| compound | space group | case | experiment | functional | remark | highest-frequency Γ mode without LO–TO splitting [cm^-1] |
|---|---|---|---|---|---|---|
| Al2B2NAs3 | Amm2 | - | - | HSE | without LO-TO splitting | 703 |
| MgUSr2O6 | Fm-3m, #225 | - | - | PBEsol+U | without LO-TO splitting | 803 |
| Zn3Mg3Ni4Sr2 | P2/m, #10 | - | - | PET-OMat-S (machine-learned potential) | without LO-TO splitting | 340 |
| KLiInAs | R3m | - | - | MACE-MPA-0 (machine-learned potential) | without LO-TO splitting | 376 |
| NaCd4Bi3 | P4/mmm | - | - | MACE-MPA-0 (machine-learned potential) | without LO-TO splitting | 107 |
| Li2MgHgF6 | P4/mmm | - | - | PET-MAD-S 1.6+D3(BJ) (machine-learned potential) | without LO-TO splitting | 632 |
| MoTi3Si4 | Pmmm, #47 | - | - | PET-MAD-S 1.6 (machine-learned potential) | without LO-TO splitting | 423 |
| Zn2PdPt3Y2 | P3m1, #156 | - | - | PET-OMAD-S (machine-learned potential) | without LO-TO splitting | 195 |
| Mg3CdZnSeTe4 | Cm | - | - | MACE-MPA-0 (machine-learned potential) | without LO-TO splitting | 262 |
| BiPbPO6 | P312, #149 | - | - | SevenNet-0 (machine-learned potential) | without LO-TO splitting | 672 |
| Zn3HgSe3Te | P3m1, #156 | - | - | Stillinger-Weber (force field) | without LO-TO splitting | 326 |
| Ni2Pt5Co2Ru | P2/m, #10 | - | - | r²SCAN | doubtful; without LO-TO splitting | 239 |
| NiUSb | P63/mmc, #194 | - | - | GGA-PBEsol | doubtful: this method may have relaxed the cell to another structure than the given one; without LO-TO splitting | 164 |
| NbTiAs | P4/nmm, #129 | - | - | PET-OMat-S (machine-learned potential) | without LO-TO splitting | 262 |
| CdCa5 | C2/m, #12 | - | - | HSE | doubtful: it relaxed to a cell whose proportions differ from the given one's by over 8%; without LO-TO splitting | 162 |
| ZnFe6Ge | P4/mmm, #123 | - | - | MACE-MPA-0 (machine-learned potential) | without LO-TO splitting | 245 |
| Sr2ZrTiN4 | P4mm | - | - | PET-MAD-S 1.6 (machine-learned potential) | without LO-TO splitting | 781 |
| HfLi2F6 | P-31m, #162 | external pressure of 3 GPa | - | r²SCAN | without LO-TO splitting | 606 |
| BiBeNa | P4/nmm, #129 | - | - | GGA-PBEsol | without LO-TO splitting | 441 |
| Al2LuLaO6 | P4/mmm, #123 | - | - | GGA-PBEsol | without LO-TO splitting | 789 |
| GaFe2La | P63/mmc, #194 | - | - | HSE | without LO-TO splitting | 244 |
| C5H12Cl2N4OZn | P-1, #2 | - | - | r2SCAN+D3(BJ) | without LO-TO splitting | 3580 |
| Mn2P | P63/mmc, #194 | - | - | HSE | without LO-TO splitting | 515 |
| Ga4PtIrSr2 | Amm2, #38 | - | - | PET-MAD-S 1.6 (machine-learned potential) | without LO-TO splitting | 201 |
| CO2 | Pnma, #62 | - | CO2 (alpha-CO2 (cubic), Pa-3): highest zone-centre phonon = 2344 cm⁻¹ (film, 65 K, infrared transmission spectroscopy) | rVV10 | without LO-TO splitting | 2320 |
| SnMg2S2Te | P3m1, #156 | - | - | PET-MAD-S 1.6 (machine-learned potential) | without LO-TO splitting | 317 |
| Sn5RhU | P4/mmm, #123 | - | - | PET-OMat-S (machine-learned potential) | without LO-TO splitting | 163 |
| Pb2Cd2S2SeTe | Amm2, #38 | - | - | PET-OMat-S (machine-learned potential) | without LO-TO splitting | 235 |
| In2PdRh | Fm-3m, #225 | - | - | HISS | without LO-TO splitting | 160 |
| Fe3N2 | R-3c, #167 | - | - | GGA-PBEsol | without LO-TO splitting | 643 |
| PdSrBr6 | R-3, #148 | - | - | GGA-PBEsol | without LO-TO splitting | 248 |
| rhombohedral GaLaO3 | R-3c, #167 | - | - | GGA-PBEsol | without LO-TO splitting | 696 |